Relaxed structures from a DFT study of Ni on Ce's site in CeO2 (Fm-3m)

They can include metastable forms and reference structures, such as a clean host or a free molecule. Learned potentials proposed many of the starting structures, and made any amorphous part.

A periodic cell (Ce19NiO40, charge +2, net moment 2 μB), relaxed in HSE06 with forces of up to 0.11 eV/Å left:
60
Lattice="-2.7188 5.4377 8.1565 8.1565 5.4377 2.7188 -8.1565 5.4377 -2.7188" pbc="T T T"
O -4.239 6.842 -1.327
Ce -2.709 2.762 -0.007
Ce 0.016 5.43 0.011
Ce -5.361 5.311 0.074
Ce -2.716 8.144 0.062
O -6.805 6.792 1.047
O -1.356 9.629 1.29
O 1.387 3.858 1.368
O -4.064 4.068 1.396
O -1.361 4.128 1.351
O 4.143 4.14 1.384
O 1.362 6.656 1.362
O -4.048 6.774 1.413
O -4.082 9.499 1.381
O -1.344 6.869 1.47
O 1.56 9.326 1.567
Ce 2.752 5.468 2.729
Ni 7.136 5.491 2.738
Ce -5.418 8.173 2.702
Ce 0.087 8.17 2.738
Ce -0.076 2.787 2.771
Ce -2.692 5.484 2.775
Ce -2.723 10.908 2.754
O -9.302 9.361 3.914
O -1.338 4.117 4.023
O -1.35 9.553 4.023
O 1.351 4.088 4.111
O 1.421 6.799 4.061
O 4.12 6.789 4.071
O 6.839 6.8 4.072
O -4.068 6.863 4.108
O -4.039 9.546 4.085
O -6.695 9.556 4.107
O -4.087 12.257 4.103
O -1.371 12.293 4.121
O 1.373 9.519 4.197
O -1.332 6.819 4.304
Ce 0.088 5.358 5.427
Ce -2.736 8.247 5.389
Ce -0.011 10.892 5.408
Ce 2.76 8.149 5.47
Ce -5.431 10.908 5.455
Ce -2.679 13.646 5.515
O 1.358 12.263 6.657
O 1.338 6.848 6.792
O -1.287 9.45 6.75
O -4.018 9.547 6.781
O -6.688 9.561 6.823
O -1.4 12.171 6.831
O -4.086 6.803 6.857
O 1.425 9.569 6.854
O 4.12 9.562 6.862
O -4.141 12.291 6.862
O -1.409 6.736 7.176
Ce 2.754 10.94 8.138
Ce -0.001 13.608 8.149
Ce 0.193 8.322 8.166
O -1.822 6.213 8.284
O 1.365 12.28 9.473
O 4.113 9.634 9.614

A periodic cell (Ce19NiO40, charge -2, net moment 2 μB), relaxed in HSE06:
60
Lattice="-2.7188 5.4377 8.1565 8.1565 5.4377 2.7188 -8.1565 5.4377 -2.7188" pbc="T T T"
O -6.67 6.91 -1.236
Ce -2.733 2.733 0.002
Ce -5.478 5.441 -0.034
Ce -2.731 8.144 -0.015
O -1.382 4.102 1.335
O -1.377 6.828 1.34
O -1.428 9.555 1.333
O -4.093 4.069 1.353
O 1.336 4.105 1.351
O 4.062 4.078 1.373
O -6.812 6.793 1.409
O -4.09 6.801 1.356
O 1.326 6.773 1.356
O 4.036 6.801 1.375
O -4.115 9.516 1.366
O 1.451 9.413 1.47
Ce 0.02 2.693 2.691
Ce -2.722 5.443 2.711
Ce 2.7 5.439 2.719
Ni 7.294 5.439 2.72
Ce -5.442 8.162 2.726
Ce 0.025 8.19 2.686
Ce -2.724 10.886 2.737
O -1.39 4.088 4.026
O -1.376 6.786 4.032
O -9.378 9.405 3.951
O 1.344 4.076 4.077
O -4.086 6.8 4.092
O 1.355 6.817 4.068
O 4.068 6.793 4.087
O 6.788 6.837 4.111
O -6.735 9.52 4.085
O -4.045 9.52 4.074
O -1.348 9.507 4.072
O 1.347 9.53 4.124
O -4.062 12.244 4.074
O -1.354 12.23 4.096
Ce 2.711 8.157 5.445
Ce -5.417 10.869 5.433
Ce -0.034 5.434 5.461
Ce -2.679 8.118 5.461
Ce -0.005 10.877 5.45
Ce -2.684 13.632 5.464
O -1.267 6.895 6.685
O -4.152 6.758 6.826
O 1.398 6.782 6.797
O -6.761 9.529 6.789
O -4.065 9.482 6.787
O -1.37 9.536 6.801
O 1.349 9.506 6.815
O 4.058 9.529 6.785
O -6.749 12.225 6.78
O -4.066 12.218 6.793
O -1.368 12.21 6.814
O 1.357 12.229 6.816
Ce -0.04 8.108 8.159
Ce -2.724 10.876 8.151
Ce 2.698 10.865 8.151
Ce -0.035 13.633 8.16
O 4.067 9.481 9.487

A periodic cell (Ce19NiO40, charge +5, atomic moments summing to 2.7 μB), relaxed in r2SCAN with forces of up to 0.55 eV/Å left:
60
Lattice="-2.7188 5.4377 8.1565 8.1565 5.4377 2.7188 -8.1565 5.4377 -2.7188" pbc="T T T"
O -6.776 6.792 -1.364
O -4.082 4.065 -1.339
O -4.062 6.808 -1.343
Ce -5.397 5.443 0.011
Ce -2.691 8.082 0.05
Ce -2.697 2.787 0.059
Ni 0.049 10.958 1.004
O -1.242 9.626 1.236
O 1.478 4.106 1.324
O -6.781 6.799 1.35
O 1.456 6.828 1.331
O -4.019 9.485 1.314
O 1.326 9.623 1.254
O -4.036 4.082 1.387
O -1.3 4.104 1.377
O -4.029 6.786 1.375
O -1.309 6.821 1.395
Ce -2.727 10.863 2.628
Ce 0.049 2.737 2.71
Ce 2.827 5.445 2.669
Ce -5.441 8.136 2.684
Ce 0.044 8.159 2.683
Ce -2.684 5.428 2.751
O 1.434 4.101 4.035
O 1.416 6.773 4.025
O 4.122 6.814 4.025
O -4.156 9.518 4.039
O -1.386 9.508 3.972
O 1.367 9.498 4.032
O -4.171 12.18 4.017
O -1.368 12.175 4.01
O -4.071 6.801 4.091
O 6.874 6.796 4.079
O -7 9.499 4.057
O -1.302 4.033 4.154
O -1.32 6.803 4.213
Ce 0.122 5.429 5.269
Ce -2.737 8.303 5.291
Ce -2.732 13.366 5.26
Ce 2.707 8.16 5.396
Ce -5.505 10.86 5.442
Ce 0.012 10.861 5.391
O -1.336 9.406 6.742
O 1.143 6.807 6.777
O -4.084 9.506 6.771
O 1.374 9.533 6.762
O 4.083 9.476 6.81
O -4.082 12.245 6.776
O 1.374 12.211 6.772
O -1.334 12.267 6.751
O -2.262 15.198 6.833
O -3.785 6.749 6.855
O -2.571 6.561 7.343
Ce 2.691 10.876 8.007
Ce -2.68 10.872 8.132
Ce 0.084 8.226 8.211
Ce 0.067 13.531 8.198
O 4.588 9.655 9.45
O 1.585 9.498 9.464
O 1.53 12.251 9.457

A periodic cell (Ce19NiO40, charge +6, net moment 4 μB), relaxed in DD-RSH-CAM with forces of up to 0.27 eV/Å left:
60
Lattice="-2.7188 5.4377 8.1565 8.1565 5.4377 2.7188 -8.1565 5.4377 -2.7188" pbc="T T T"
O -6.816 6.756 -1.35
O -4.083 4.078 -1.315
O -4.087 6.801 -1.317
Ce -5.422 5.436 0.036
Ce -2.736 2.854 0.094
Ce -2.753 8.008 0.089
Ni 0.039 10.891 1.121
O 1.473 4.081 1.322
O 1.471 6.797 1.323
O -4.031 9.481 1.296
O -1.264 9.58 1.327
O -4.035 4.076 1.408
O -1.31 4.095 1.395
O -6.794 6.815 1.353
O -4.04 6.784 1.398
O -1.316 6.8 1.39
O 1.339 9.567 1.35
Ce -2.768 10.87 2.574
Ce 0.05 2.756 2.692
Ce 2.834 5.439 2.659
Ce -5.451 8.14 2.681
Ce 0.045 8.123 2.695
Ce -2.666 5.438 2.81
O 1.44 4.111 4.024
O 1.438 6.773 4.025
O 4.121 6.819 4.013
O 6.876 6.768 4.032
O -1.397 9.541 3.986
O -4.166 9.55 4.015
O -4.162 12.194 4.002
O -1.389 12.19 3.97
O -4.076 6.824 4.113
O -7.001 9.496 4.067
O 1.361 9.504 4.061
O -1.301 4.045 4.184
O -1.301 6.816 4.178
Ce 0.195 5.439 5.231
Ce -2.738 8.416 5.224
Ce -2.73 13.313 5.193
Ce 2.706 8.171 5.396
Ce -0.001 10.874 5.378
Ce -5.531 10.874 5.457
O -1.346 9.471 6.731
O -1.35 12.3 6.722
O -3.595 6.621 6.818
O 1.158 6.818 6.784
O -4.096 9.504 6.765
O 1.368 9.544 6.756
O 1.365 12.208 6.764
O -4.101 12.262 6.754
O 4.084 9.486 6.855
O -2.361 6.582 6.972
O -2.36 15.168 6.979
Ce 2.636 10.88 7.936
Ce -2.675 10.88 8.115
Ce 0.112 8.25 8.223
Ce 0.115 13.51 8.231
O 1.551 9.489 9.439
O 1.55 12.265 9.444
O 4.577 9.689 9.587

A periodic cell (Ce19NiO40, charge +5, net moment 5 μB), relaxed in DD-RSH-CAM:
60
Lattice="-2.7188 5.4377 8.1565 8.1565 5.4377 2.7188 -8.1565 5.4377 -2.7188" pbc="T T T"
O -6.782 6.791 -1.361
O -4.083 4.064 -1.331
O -4.06 6.798 -1.332
Ce -5.412 5.445 0.013
Ce -2.726 2.825 0.084
Ce -2.72 8.042 0.078
Ni 0.033 10.942 0.99
O 1.487 4.106 1.329
O 1.462 6.825 1.337
O -4.017 9.491 1.312
O -1.266 9.593 1.296
O 1.329 9.601 1.323
O -4.032 4.084 1.382
O -1.306 4.097 1.371
O -6.785 6.803 1.351
O -4.03 6.796 1.367
O -1.311 6.813 1.406
Ce -2.739 10.867 2.62
Ce 0.047 2.744 2.705
Ce 2.835 5.448 2.669
Ce -5.431 8.134 2.679
Ce 0.047 8.153 2.69
Ce -2.668 5.424 2.78
O 1.45 4.104 4.034
O 1.436 6.767 4.026
O 4.126 6.823 4.024
O -4.146 9.51 4.042
O -1.385 9.52 3.99
O -4.165 12.187 4.025
O -1.374 12.181 4.024
O -1.281 4.04 4.129
O -4.064 6.794 4.066
O 6.857 6.799 4.104
O -6.988 9.49 4.059
O 1.371 9.495 4.055
O -1.306 6.805 4.216
Ce 0.189 5.431 5.235
Ce -2.734 8.332 5.27
Ce -2.73 13.359 5.259
Ce 2.722 8.169 5.399
Ce 0.006 10.862 5.384
Ce -5.501 10.862 5.46
O -1.332 9.409 6.742
O -3.848 6.834 6.807
O 1.146 6.82 6.776
O -4.09 9.542 6.771
O 1.391 9.547 6.77
O 4.087 9.482 6.792
O -4.083 12.247 6.783
O -1.326 12.244 6.752
O 1.392 12.205 6.773
O -2.285 15.121 6.814
O -2.661 6.61 7.264
Ce 2.679 10.878 7.956
Ce -2.674 10.869 8.122
Ce 0.126 8.247 8.23
Ce 0.109 13.499 8.219
O 4.588 9.603 9.433
O 1.503 12.25 9.441
O 1.574 9.491 9.45

A periodic cell (Ce19NiO40, charge +2), relaxed in DD-RSH-CAM with forces of up to 0.17 eV/Å left:
60
Lattice="-2.7188 5.4377 8.1565 8.1565 5.4377 2.7188 -8.1565 5.4377 -2.7188" pbc="T T T"
O -4.234 6.838 -1.325
Ce -2.703 2.773 -0.017
Ce 0.021 5.431 0.011
Ce -5.358 5.309 0.087
Ce -2.729 8.136 0.066
O -6.806 6.796 1.042
O -1.373 4.132 1.344
O -1.377 9.617 1.294
O 1.383 3.863 1.367
O -4.068 4.08 1.393
O 4.14 4.139 1.389
O 1.367 6.66 1.359
O -4.043 6.784 1.418
O -4.091 9.512 1.387
O -1.34 6.868 1.473
O 1.56 9.327 1.573
Ce 2.755 5.477 2.723
Ni 7.159 5.491 2.736
Ce -5.425 8.172 2.697
Ce 0.1 8.164 2.743
Ce -0.083 2.792 2.765
Ce -2.69 5.486 2.78
Ce -2.732 10.915 2.759
O -9.307 9.359 3.904
O -1.331 4.102 4.013
O -1.358 9.539 4.014
O 1.342 4.096 4.114
O 1.423 6.809 4.055
O 4.117 6.799 4.063
O 6.834 6.805 4.08
O -4.075 6.86 4.097
O -6.695 9.549 4.114
O -4.043 9.534 4.085
O -4.089 12.244 4.101
O -1.373 12.283 4.132
O 1.372 9.525 4.21
O -1.338 6.803 4.312
Ce 0.085 5.351 5.43
Ce -2.742 8.249 5.38
Ce -0.017 10.885 5.411
Ce 2.761 8.145 5.474
Ce -5.441 10.905 5.457
Ce -2.673 13.637 5.514
O -1.29 9.455 6.743
O 1.357 12.253 6.654
O -4.085 6.813 6.846
O 1.344 6.844 6.786
O -6.689 9.557 6.828
O -4.023 9.556 6.777
O -1.397 12.173 6.837
O 1.425 9.562 6.865
O 4.121 9.553 6.86
O -4.134 12.292 6.863
O -1.364 6.746 7.18
Ce 2.756 10.945 8.129
Ce -0.009 13.611 8.149
Ce 0.195 8.327 8.171
O -1.775 6.238 8.294
O 1.368 12.277 9.471
O 4.096 9.626 9.602

A periodic cell (Ce19NiO40, charge -2), relaxed in DD-RSH-CAM:
60
Lattice="-2.7188 5.4377 8.1565 8.1565 5.4377 2.7188 -8.1565 5.4377 -2.7188" pbc="T T T"
O -6.64 6.94 -1.203
Ce -2.739 2.743 -0.007
Ce -5.467 5.438 -0.027
Ce -2.739 8.133 -0.006
O -1.377 4.067 1.337
O 1.326 4.11 1.345
O -1.376 6.81 1.337
O 1.326 6.765 1.346
O -1.41 9.546 1.336
O -4.087 4.072 1.366
O 4.04 4.075 1.374
O -6.809 6.785 1.417
O -4.088 6.804 1.367
O 4.04 6.801 1.374
O -4.11 9.516 1.368
O 1.517 9.372 1.516
Ce 0.037 2.682 2.68
Ce -2.711 5.439 2.718
Ce 2.695 5.438 2.714
Ni 6.951 5.438 2.724
Ce -5.44 8.165 2.729
Ce 0.036 8.194 2.68
Ce -2.735 10.876 2.748
O -9.354 9.379 3.922
O -1.388 4.095 4.022
O -1.387 6.782 4.022
O 1.345 4.062 4.06
O -4.09 6.795 4.097
O 1.346 6.814 4.06
O 4.046 6.797 4.087
O 6.747 6.769 4.054
O -6.73 9.528 4.079
O -4.045 9.514 4.073
O -1.346 9.507 4.076
O 1.348 9.528 4.137
O -4.045 12.238 4.072
O -1.345 12.244 4.077
Ce 2.716 8.15 5.448
Ce -5.404 10.876 5.426
Ce -0.031 5.438 5.45
Ce -2.664 8.111 5.468
Ce 0.002 10.876 5.452
Ce -2.664 13.64 5.468
O -1.198 6.935 6.641
O -4.134 6.766 6.83
O 1.426 6.786 6.799
O -6.737 9.533 6.782
O -4.054 9.497 6.786
O -1.366 9.544 6.805
O 1.359 9.514 6.814
O 4.067 9.519 6.817
O -6.737 12.219 6.782
O -1.365 12.207 6.805
O 1.358 12.237 6.815
O -4.054 12.254 6.787
Ce -2.714 10.876 8.146
Ce -0.03 8.115 8.159
Ce 2.689 10.876 8.15
Ce -0.03 13.636 8.159
O 4.023 9.548 9.55

A periodic cell (Ce19NiO40, charge -2, net moment 2 μB), relaxed in DD-RSH-CAM with forces of up to 0.17 eV/Å left:
60
Lattice="-2.7188 5.4377 8.1565 8.1565 5.4377 2.7188 -8.1565 5.4377 -2.7188" pbc="T T T"
O -6.66 6.918 -1.228
Ce -2.734 2.734 0
Ce -5.472 5.439 -0.03
Ce -2.732 8.143 -0.011
O -1.381 4.096 1.336
O 1.331 4.104 1.35
O -1.376 6.822 1.343
O 1.323 6.773 1.349
O -1.429 9.536 1.35
O -4.09 4.067 1.354
O 4.057 4.083 1.377
O -6.811 6.792 1.409
O -4.089 6.808 1.359
O 4.029 6.799 1.375
O -4.123 9.516 1.365
O 1.465 9.406 1.481
Ce 0.018 2.687 2.689
Ce -2.723 5.44 2.715
Ce 2.691 5.44 2.721
Ni 7.338 5.439 2.722
Ce -5.445 8.165 2.731
Ce 0.027 8.186 2.692
Ce -2.728 10.881 2.739
O -9.377 9.397 3.939
O -1.392 4.089 4.029
O -1.382 6.779 4.032
O 1.342 4.068 4.077
O -4.088 6.799 4.091
O 1.354 6.819 4.068
O 4.062 6.793 4.084
O 6.78 6.835 4.112
O -6.742 9.524 4.084
O -4.05 9.521 4.071
O -1.347 9.509 4.076
O 1.348 9.532 4.126
O -4.061 12.239 4.069
O -1.35 12.226 4.094
Ce 2.713 8.156 5.447
Ce -5.414 10.873 5.426
Ce -0.035 5.436 5.457
Ce -2.678 8.12 5.454
Ce -0.004 10.875 5.451
Ce -2.688 13.63 5.46
O -1.255 6.906 6.677
O -4.153 6.777 6.811
O 1.397 6.785 6.798
O -6.758 9.528 6.783
O -4.063 9.485 6.785
O -1.373 9.536 6.807
O 1.35 9.511 6.815
O 4.057 9.53 6.79
O -6.748 12.223 6.779
O -4.066 12.225 6.795
O -1.371 12.21 6.813
O 1.351 12.228 6.818
Ce 2.697 10.87 8.15
Ce -0.036 8.112 8.16
Ce -2.725 10.875 8.151
Ce -0.039 13.636 8.157
O 4.06 9.482 9.487

A periodic cell (Ce19NiO40, charge +3, atomic moments summing to 0.9 μB), relaxed in r2SCAN with forces of up to 0.41 eV/Å left:
60
Lattice="-2.7188 5.4377 8.1565 8.1565 5.4377 2.7188 -8.1565 5.4377 -2.7188" pbc="T T T"
O -4.147 4.026 -1.376
O -6.814 6.844 -1.397
Ce -2.678 8.098 -0.115
Ni 0.039 1.08 0.016
Ce -2.698 2.747 -0.002
Ce -5.41 5.482 -0.022
O 0.099 9.97 0.404
O 1.26 9.556 1.117
O -1.039 9.563 1.158
O -4.055 4.106 1.305
O 1.384 4.091 1.316
O -6.775 6.804 1.336
O -4.066 6.785 1.324
O -1.315 6.838 1.346
O -3.867 9.498 1.334
O -1.327 4.116 1.432
O 1.453 6.791 1.369
Ce 0.043 2.765 2.747
Ce -2.69 5.445 2.699
Ce 2.807 5.396 2.686
Ce -5.38 8.13 2.686
Ce -2.687 10.903 2.68
Ce 0.046 8.052 2.758
O -1.374 9.474 3.948
O 4.136 6.803 4.05
O 6.886 6.847 4.025
O 1.378 9.506 3.958
O -4.079 12.201 4.029
O -1.354 12.198 4.019
O 1.486 4.089 4.053
O -4.015 6.796 4.078
O -1.288 6.79 4.08
O 1.408 6.777 4.062
O -6.971 9.469 4.052
O -4.136 9.504 4.063
O -1.284 4.055 4.313
Ce -2.8 13.486 5.337
Ce 0.095 5.49 5.386
Ce -2.706 8.17 5.395
Ce 2.754 8.17 5.382
Ce -5.461 10.828 5.413
Ce 0.034 10.863 5.378
O -1.334 9.55 6.721
O 1.398 9.493 6.733
O 4.139 9.495 6.676
O 1.378 6.784 6.753
O -4.082 9.464 6.796
O -4.063 12.104 6.76
O -6.791 12.208 6.753
O 1.431 12.171 6.761
O -1.317 12.391 6.773
O -1.379 6.703 6.853
O -3.949 6.767 6.862
Ce 0.041 8.174 8.109
Ce 2.824 10.794 8.137
Ce -2.687 10.864 8.148
Ce 0.158 13.409 8.155
O 4 9.292 9.288
O 1.364 9.482 9.479
O 1.476 12.184 9.482

A periodic cell (Ce19NiO40, charge +3, atomic moments summing to 1 μB), relaxed in r2SCAN:
60
Lattice="-2.7188 5.4377 8.1565 8.1565 5.4377 2.7188 -8.1565 5.4377 -2.7188" pbc="T T T"
O -4.304 6.825 -1.338
Ce -2.671 2.753 0.036
Ce 0.005 5.459 0.028
Ce -5.366 5.335 0.096
Ce -2.753 8.143 0.051
O -6.814 6.824 1.158
O -1.346 9.621 1.29
O 1.371 3.864 1.366
O -4.048 4.077 1.404
O -1.353 4.133 1.443
O 4.11 4.128 1.375
O 1.377 6.675 1.353
O -4.064 6.774 1.418
O 4.092 6.842 1.373
O -1.347 6.862 1.424
O -4.072 9.504 1.394
O 1.556 9.364 1.565
Ce 2.767 5.444 2.732
Ni 7.107 5.456 2.717
Ce -5.436 8.187 2.723
Ce 0.054 8.21 2.723
Ce -0.075 2.804 2.813
Ce -2.687 5.502 2.793
Ce -2.718 10.905 2.769
O 6.984 6.772 4.035
O -1.37 9.569 4.05
O 1.377 4.13 4.085
O 1.446 6.838 4.057
O 4.176 6.801 4.105
O -4.054 6.865 4.12
O -6.827 9.551 4.084
O -4.098 9.553 4.118
O -4.089 12.273 4.134
O -1.403 12.302 4.101
O -1.325 4.121 4.207
O -1.298 6.866 4.196
O 1.365 9.554 4.186
O -9.548 9.832 4.257
Ce 0.134 5.505 5.381
Ce -2.744 8.225 5.437
Ce -0.007 10.934 5.417
Ce 2.764 8.184 5.466
Ce -5.46 10.899 5.456
Ce -2.788 13.63 5.485
O 1.361 12.274 6.743
O 1.361 6.871 6.782
O -6.69 9.539 6.83
O -4.021 9.535 6.833
O -1.309 9.539 6.775
O 1.399 9.587 6.835
O 4.107 9.558 6.846
O -4.167 12.26 6.841
O -1.391 12.391 6.814
O -4.076 6.779 6.854
O -1.397 6.712 7.01
O -1.793 5.539 7.748
Ce 0.132 8.311 8.141
Ce 2.729 10.938 8.148
Ce 0.039 13.602 8.249
O 4.061 9.583 9.589
